Simulation summary

HfGeO<sub>4</sub> (hafnium germanate) (I-4m2, tetragonal)
functional: PET-MAD-S 1.6 (machine-learned potential)
volume per atom: 12.3 A^3/atom
experimental value: HfGeO4 (I41/a): volume = 10.34 Å³/atom (diffraction)

Co<sub>2</sub>Si (dicobalt silicide) (Fm-3m, cubic), -2% biaxial strain in the (001) plane
functional: WC
net magnetization: 0.10 μ_B/atom

scheelite-type SrMoO4 (I41/a), +1.5% biaxial strain in the (001) plane
functional: HSE06 hybrid DFT
calculated energy gap: 5.24 eV

Sc2SiGeO7 (Cm)
functional: rigid-ion Morse (force field)
volume per atom: 12.1 A^3/atom